First-principles data

1. monoclinic ordered Ga₀.₂₅Al₀.₇₅As (#8), neutral point defect Al_As (site 1 of 8), 32-site supercell: DSH (remark: doubtful) calculated maximum bandgap in the neighbourhood of the Fermi energy 0.370 eV, total magnetic moment per cell 0.500 Bohr magnetons, maximum atom-resolved spin moment 0.066 Bohr magnetons [lab value: undoped Ga0.25Al0.75As (alloy, F-43m): band gap 2.0 eV (300 K, indirect, Schottky barrier photoresponse)]
2. α-tin monosulfide (#62), point defect Rh_Sn, sublattice concentration 1/16: GW (G₀W₀@r2SCAN) calculated maximum bandgap in the neighbourhood of the Fermi energy 0.531 eV, calculated HOMO-LUMO gap 0.531 eV [lab value: undoped SnS (Pnma): band gap 1.08 eV (300 K, optical absorption)]
3. hexagonal CsIrS₂ (#194), point defect As_S, sublattice concentration 1/16: r2SCANh (remark: doubtful: the cells may be in different spin or electronic states, so their differences needn't come from the stated change) calculated maximum bandgap in the neighbourhood of the Fermi energy 1.227 eV, calculated HOMO-LUMO gap 0.000 eV, total magnetic moment per cell 0.500 Bohr magnetons, maximum atom-resolved spin moment 0.087 Bohr magnetons
4. tetragonal RhSbO₄ (#109): r2SCAN+D3(BJ) calculated maximum bandgap in the neighbourhood of the Fermi energy 0.774 eV, calculated HOMO-LUMO gap 0.774 eV
5. CaIrO3-type sodium zinc fluoride, neutral point defect V_Na, 30-site supercell: hybrid DFT (HSE06) (remark: doubtful) calculated maximum bandgap in the neighbourhood of the Fermi energy 6.324 eV, total magnetic moment per cell 1 Bohr magnetons
6. monoclinic SrLaAgSe₃ (#12): r2SCAN+D3(BJ)-ATM calculated maximum bandgap in the neighbourhood of the Fermi energy 1.238 eV, calculated HOMO-LUMO gap 1.238 eV
7. wurtzite magnesium telluride: PBEsol+U calculated maximum bandgap in the neighbourhood of the Fermi energy 2.344 eV, calculated HOMO-LUMO gap 2.344 eV [lab value: band gap 3.49 eV (β, wurtzite, direct)]
8. chalcopyrite silver aluminum telluride, point defect Cd_Al, sublattice concentration 1/8: mBEEF calculated maximum bandgap in the neighbourhood of the Fermi energy 1.608 eV, calculated HOMO-LUMO gap 0.000 eV [lab value: undoped AgAlTe2 (chalcopyrite, I-42d): band gap 2.35 eV]
9. tetragonal BaLa₂PdO₅ (#127), point defect P_O (6-fold site), sublattice concentration 1/20: hybrid DFT (HSE06) calculated maximum bandgap in the neighbourhood of the Fermi energy 1.718 eV, calculated HOMO-LUMO gap 1.044 eV, total magnetic moment per cell 1 Bohr magnetons, maximum atom-resolved spin moment 0.324 Bohr magnetons
10. NaSr4B3N6 (Im-3m), neutral B interstitial, 28-atom cell: DFT (PBEsol) calculated maximum bandgap in the neighbourhood of the Fermi energy 1.289 eV, calculated HOMO-LUMO gap 0.340 eV
11. CdAl2SnO6 (R3): hybrid DFT (HSE06) calculated maximum bandgap in the neighbourhood of the Fermi energy 3.939 eV, calculated HOMO-LUMO gap 3.939 eV
12. monoclinic In₂Ga₃PAs₄ (#8), neutral point defect V_In, 30-site supercell: TASK calculated maximum bandgap in the neighbourhood of the Fermi energy 1.073 eV, calculated HOMO-LUMO gap 0.000 eV
13. Cs2Cu2ZrTe4 (C222), Hf substituting for Zr, 1 in 4: BEEF-vdW calculated maximum bandgap in the neighbourhood of the Fermi energy 1.411 eV, calculated HOMO-LUMO gap 1.411 eV
14. tetragonal Ga₅PAs₂Sb₂ (#119), neutral point defect P_As, 30-site supercell: hybrid DFT (HSE06) calculated maximum bandgap in the neighbourhood of the Fermi energy 0.837 eV, calculated HOMO-LUMO gap 0.837 eV
15. orthorhombic Sr₃SiO (#74), point defect Sb_Si, sublattice concentration 1/8: hybrid DFT (HSE06) calculated maximum bandgap in the neighbourhood of the Fermi energy 0.338 eV, maximum atom-resolved spin moment 0.023 Bohr magnetons [lab value: Sr3SiO (Pnma): optical gap 0.84 eV (from a Tauc plot for a direct gap, at room temperature, by diffuse reflectance, on a pressed powder)]
16. rhombohedral ZnMn₃O₇ (#148), neutral point defect Mn_Zn, 44-site supercell: hybrid DFT (HSE06) (remark: not the ground state) calculated maximum bandgap in the neighbourhood of the Fermi energy 2.560 eV, calculated HOMO-LUMO gap 2.560 eV, total magnetic moment per cell 41 Bohr magnetons, maximum atom-resolved spin moment 4.145 Bohr magnetons